Simulation summary

Mo₁₂As₃P [Fm-3]
functional: PET-MAD-S 1.6 (machine-learned potential)
bulk modulus B0: 224 GPa

NiMoH6 [R-3m]
functional: GGA-PBEsol
bulk modulus B0: 165 GPa

Au₂AlGaSSe₃ [P1], lattice fixed to that of Ag₂AlGaSSe₃
functional: GGA-PBEsol
bulk modulus B0: 37 GPa

YZn₄Ga₂ [Cmmm], under 5 GPa
functional: r²SCAN
bulk modulus B0: 108 GPa

In5AlP4Sb2 [P3m1]
functional: GGA-PBEsol
bulk modulus B0: 58 GPa

Sc₂TiC₃ [P-3m1]
functional: MACE-MPA-0 (machine-learned potential)
bulk modulus B0: 159 GPa

Ba₂Sr₂SnS₅ [P1], P1 atomic arrangement with 56% mixed pairs
functional: PET-OMat-S (machine-learned potential)
bulk modulus B0: 37 GPa

Ca2AlNbO6 [Fm-3m], on the lattice of Sr2AlNbO6
functional: GGA-PBEsol
bulk modulus B0: 153 GPa

Cd3Mg5Se4Te4 [R3m]
functional: PET-OMat-S (machine-learned potential)
bulk modulus B0: 38 GPa

Nb₂Ti₃Cu₄ [P-3m1]
functional: r²SCAN
bulk modulus B0: 152 GPa

NaCd₂GaO₄ [I-42m]
functional: MACE-MPA-0 (machine-learned potential)
bulk modulus B0: 78 GPa

Pd₈AuGe₂ [C2/m]
functional: MACE-MPA-0 (machine-learned potential)
bulk modulus B0: 139 GPa

YSc2SiC [P4/mmm]
functional: MACE-MPA-0 (machine-learned potential)
bulk modulus B0: 97 GPa

PbPd₆Bi [Amm2]
functional: MACE-MPA-0 (machine-learned potential)
bulk modulus B0: 130 GPa

CdSe [P6₃/mmc], starting from the C2/m structure
functional: rev-vdW-DF2
bulk modulus B0: 51 GPa
measured: CdSe (wurtzite, P63mc): bulk modulus 53 GPa

ReFe₂Si₃ [Cmmm]
functional: GGA-PBEsol
bulk modulus B0: 190 GPa

CSe2 [C2/c]
functional: r2SCAN+D3(BJ)
bulk modulus B0: 7 GPa

Rh₅RuAl₆ [Cmmm]
functional: r²SCAN
bulk modulus B0: 217 GPa

H₂Ca₂O₃ [P-3m1]
functional: rev-vdW-DF2
bulk modulus B0: 42 GPa

InTaNi₂ [P4/mmm], lattice fixed to that of AlTaNi₂
functional: r²SCAN
bulk modulus B0: 298 GPa

TaCoRu [P6₃/mmc]
functional: MACE-MPA-0 (machine-learned potential)
bulk modulus B0: 299 GPa

K2NiF4-type Ca₂SiO₄ [I4/mmm]
functional: LDA
bulk modulus B0: 184 GPa
measured: Ca2SiO4 (P21/c): bulk modulus 103 GPa (powder)

LuLi₄ [I4/m]
functional: GGA-PBEsol
bulk modulus B0: 21 GPa

CuAlSiO₄ [I-4]
functional: GGA-PBEsol
bulk modulus B0: 95 GPa

Ta₆W₅Co [Immm]
functional: r²SCAN
bulk modulus B0: 252 GPa

Ca₂Ni₃ [P-3m1]
functional: SevenNet-l3i5 (machine-learned potential)
bulk modulus B0: 49 GPa

HfN [P6₃/mmc], starting from the NiAs-type structure
functional: GGA-PBEsol
bulk modulus B0: 265 GPa
measured: HfN (Fm-3m): bulk modulus 260 GPa

FrRbNaSb [P-3m1]
functional: PET-MAD-S 1.6+D3(BJ) (machine-learned potential)
bulk modulus B0: 14 GPa

CdClI [C2/m]
functional: PBEsol+D3(BJ)
bulk modulus B0: 28 GPa

SrNiPb₃ [I4mm]
functional: PET-OMat-S (machine-learned potential)
bulk modulus B0: 45 GPa

BaSr₃S₄ [P4/mmm]
functional: r²SCAN
bulk modulus B0: 50 GPa

NpS [Pm-3m]
functional: GGA-PBEsol
bulk modulus B0: 109 GPa